Computed values

## Ta3Nb3CN5 (space group Pm, No. 6)
MACE-MPA-0 (machine-learned potential) results
S-wave velocity of the polycrystalline material: 2.966 km/s
elastic Debye temperature θ_D: 440.0 K

## GeSiO4 (space group C2/m), (100) surface, 13.1 Å film
PBE+D3 results
remark: doubtful: it includes the strain energy of another functional's geometry
E_surf: 1.8 J/m^2

## MoGeSi (space group I4mm)
r2SCAN results
remark: doubtful
density of states N(E) averaged over approximately E_F ± 0.2 eV: 0.083 states/eV per atom

## Ga3AlN2P2 (space group Cmm2, No. 35)
LDA results
a: 6.958 Å
lattice parameter b: 6.982 Å
c: 4.900 Å
mass density: 4.549 g/cm^3
average nearest-neighbour interatomic distance: 2.054 Å
avg. distance from P to its 4 NNs: 2.269 Å

## CdZn5S6 (space group P3m1), P substituting for S (site 2 of 6), 1 in 18
PET-MAD-S 1.6 (machine-learned potential) results
energy of substitution: 2.1 eV

## alpha-GeSe (space group Pnma, No. 62), two-dimensional crystal, 2 layers thick
HSE06@PBE results
EA: 3.3 eV
expt.: GeSe (Pnma): electron affinity 4.27 eV (ionisation energy less the band gap)

## ZnTe (space group P6_3mc, No. 186), neutral Zn vacancy defect (Vac_{Zn}) (site 2 of 2), cell size N_atoms = 32
PBE results
net spin magnetic moment per cell: 0.000 Bohr magnetons
largest atomic spin magnetic moment: 0.000 Bohr magnetons

## Nb4WCN4 (space group P3m1, No. 156), P-on-C substitution (P_{C}), site fraction 1/4
r2SCAN results
a: 2.967 Å
c: 14.51 Å
mean dopant–neighbour distance over the 6 closest atoms: 2.344 Å
lattice volume change on a per-atom basis: 2.108 %

## HgInAlTe4 (space group I-4, No. 82), neutral Te-on-In antisite defect (Te_{In}), cell size N_atoms = 35
PBE+D3 results
net spin magnetic moment per cell: 0.958 Bohr magnetons
largest atomic spin magnetic moment: 0.154 Bohr magnetons

## Li3N (space group P6/mmm, No. 191), neutral Li vacancy defect (Vac_{Li}) (2-fold site), 32-atom supercell, N-rich conditions
SevenNet-0+D3(BJ) (machine-learned potential) results
E_f: 1.8 eV

## ZrSeTe (space group P3m1, No. 156), two-dimensional crystal, 1 ML
LDA (VWN) results
density of states N(E) averaged over approximately E_F ± 0.2 eV: 0.273 states/eV per atom

## ThAlPt2 (space group Cmcm, No. 63)
PBEsol results
density of states N(E) averaged over approximately E_F ± 0.4 eV: 0.599 states/eV per atom
highest phonon frequency at q = 0 for the cell used in the calculation: 307.3 cm⁻¹

## HfP (space group Fm-3m), (001) surface, 10.5 Å film
PBEsol results
remark: doubtful: it includes the strain energy of another functional's geometry
E_surf: 1.0 J/m^2

## InGaSb2 (space group Cm, No. 8)
r2SCAN results
density of states N(E) averaged over approximately E_F ± 0.4 eV: 0.364 states/eV per atom

## MnAsPO6 (space group P312, No. 149)
PBEsol results
m_e*: 0.41 m_e

## NbO (space group Pm-3m, No. 221), B-on-O substitution (B_{O}), site fraction 1/12
r2SCAN results
energy of substitution: 5.9 eV

## NaCl-type InP, (110)-oriented surface, 7.7 Å thick
PBEsol results
calculated E_g: 0.0 eV
expt.: bulk InP (sphalerite, F-43m): band gap 1.35 eV (at Γ)

## KSbSe2 (space group P2/c, No. 13), (001)-oriented surface, 12.5 Å thick
PET-OMat-S+D3(BJ) (machine-learned potential) results
E_surf: 0.3 J/m^2

## NbP (space group I4_1md, No. 109), (110)-oriented surface, 4.7 Å thick
rev-vdW-DF2 results
calculated E_g: 0.0 eV
expt.: bulk NbP (I41md): band gap 0 eV (a metal, no gap)

## YMgBiSb (space group P4/nmm)
PBE results
a: 4.479 Å
c: 10.83 Å

## MgZnF4 (space group Cmmm)
PBE results
V/N: 12 Å^3/atom

## MoAlSi (space group P3_212, No. 153)
PET-OMat-S (machine-learned potential) results
V/N: 14 Å^3/atom

## PtNi3Al4 (space group Cmmm), (100) surface, 5.8 Å film
PBEsol results
E_surf: 2.3 J/m^2

## Ga5AlAs6 (space group P3m1), neutral Al-on-Ga antisite (site 3 of 5), 36-atom cell
PBEsol results
average outward displacement of the defect's nearest neighbors: -0.004 Å
maximum change in position of a host atom: 0.008 Å